Calculated properties

Na3Mg2F7 in I4/mmm by r²SCAN shifted to the HSE06 gap => refractive index for 589 nm light polarised normal to the c axis 1.35, c-axis refractive index at 589 nm 1.34
C17H15CuNO4 in P-1 by r²SCAN+rVV10 shifted to the HSE06 gap => static refractive index n(0) 1.75, high-frequency dielectric constant 3.07, refractive index at 589 nm 1.80, Δn(λ → ∞) 0.385, birefringence at 589 nm 0.430, Abbe number 24
KPuH₂Br₈ in P-1 by r²SCAN+rVV10 shifted to the HSE06 gap => 589 nm refractive index along an indicatrix axis inclined at 33° to a 1.75, n(589 nm) at 33° from the b axis 2.19, n(589 nm) at 50° from c 2.28
C16H14 in C2/c by r²SCAN+rVV10 => mean atomic volume 7.9 Å3/atom; vs expt.: volume = 8.54 Å³/atom (223 K, diffraction)
K3HoY2Se6 in C2/m by r²SCAN+rVV10 => DOS effective mass m_d* of the conduction band 1.4 m_e, 300 K effective density of conduction-band states N_C 4.1e+19 cm^-3, energy separation to the next conduction band 0.37 eV, hole eff. mass 0.71 m_e, hole DOS mass m_dh 1.4 m_e, VB effective density of states at 300 K 4.1e+19 cm^-3
K₂Mg₂SeS₂ in C2/m by r²SCAN+rVV10 => mean atomic volume 26.8 Å3/atom
ZrGa₂Al in P4/mmm by DFT (r2SCAN) => free-carrier plasma frequency 7.16 eV, Fermi velocity v_F (rms) 9.19 ×10⁵ m/s, product of electrical resistivity ρ and carrier mean free path λ 9.50 ×10⁻¹⁶ Ω m², ω_p,min 6.79 eV, maximum Drude plasma frequency 7.34 eV, resistivity–mean free path product along the best axis 9.10 ×10⁻¹⁶ Ω m²
BaPtSi₃ in I4mm by DFT (r2SCAN) => second-order elastic constant C11 168 GPa, second-order elastic constant C12 62.5 GPa, second-order elastic constant C13 60.9 GPa, second-order elastic constant C33 161 GPa, second-order elastic constant C44 66.9 GPa, second-order elastic constant C66 54.9 GPa
Mg₂PtCu in Fm-3m by DFT (r2SCAN) => average partial charge on magnesium by Bader partitioning 1.60 e, average partial charge on platinum by Bader partitioning -2.46 e, average partial charge on copper by Bader partitioning -0.74 e
Gd₂UN₄ in Pbam by hybrid DFT (HSE06) => calculated bandgap 2.37 eV
Ca7SBr12 in R-3 by r²SCAN+rVV10 => formation energy per atom -2.29 eV per atom
Mn₃RhPd₁₂ in P4/mmm by DFT (r2SCAN) => total magnetic moment per atom 1.11 μB/atom
Cs₂KFe(CN)₆ (dicesium potassium hexacyanoferrate(III)) in P2₁/c by DFT (r2SCAN) => DOS effective mass m_d* of the conduction band 15 m_e, 300 K effective density of conduction-band states N_C 1.4e+21 cm^-3, energy offset of the next same-spin conduction band 0.00 eV, E_CBM(opposite spin) − E_CBM 3.18 eV, hole DOS mass m_dh 14 m_e, VB effective density of states at 300 K 1.3e+21 cm^-3
HoCd in Pm-3m by DFT (r2SCAN) => density of electronic states at ε_F 0.81 per eV per atom
La₆CoTe₂ in P-62m by r²SCAN+rVV10 => principal EFG component V_zz at the Co site 5.47 ×10²¹ V/m², electric field gradient asymmetry η at the cobalt nucleus 0.17, magnitude of the Co quadrupole coupling constant 55.6 MHz, highest Co NQR frequency 11.9 MHz, principal EFG component V_zz at the Te site -7.63 ×10²¹ V/m², electric field gradient asymmetry η at the tellurium nucleus 0.08
TlRuH₂Cl₈ in P-1 by hybrid DFT (HSE06) => calculated bandgap 2.03 eV
Ce₅Al in P6/mmm by DFT (r2SCAN) => imaginary dielectric function ε_2 (interband only) at 0.5 eV 104, imaginary dielectric function ε_2 (interband only) at 0.75 eV 73, imaginary dielectric function ε_2 (interband only) at 1 eV 60, imaginary dielectric function ε_2 (interband only) at 1.25 eV 50, imaginary dielectric function ε_2 (interband only) at 1.5 eV 43, imaginary dielectric function ε_2 (interband only) at 2 eV 31
CaPtSi in Pnma by DFT (r2SCAN) => average partial charge on calcium by Bader partitioning 1.38 e, average partial charge on platinum by Bader partitioning -1.63 e, average partial charge on silicon by Bader partitioning 0.25 e
ordered Ba₀.₇₅Sr₀.₂₅Al₂ in R3m by DFT (r2SCAN) => ρλ product along the least favorable axis 17.6 ×10⁻¹⁶ Ω m²
Pd₃Cu₂Au₄ in C2/m by DFT (r2SCAN) => calculated E_g (with SOC) 0.00 eV
Pm₂ScRhO₆ in P2₁/c by r²SCAN shifted to the HSE06 gap => index of refraction at 589 nm for light polarized perpendicular to the ab-plane 2.21, refractive index along the a axis at 589 nm 2.23, index of refraction for b-polarized light (589 nm) 2.26
K₂TbIO₆ in Fm-3m by DFT (r2SCAN) => mean K Bader volume 17.0 Å^3, mean Tb Bader volume 13.7 Å^3, mean I Bader volume 8.2 Å^3, mean O Bader volume 14.1 Å^3
RbCoOs₂O₈ in C2/m by r²SCAN+U => closest Os–O contact distance 1.74 Å, closest Co–O contact distance 2.01 Å, closest Rb–O contact distance 2.91 Å
Sc6IrTe2 in P-62m by DFT (r2SCAN) => net spin moment with SOC 0.88 μB per formula unit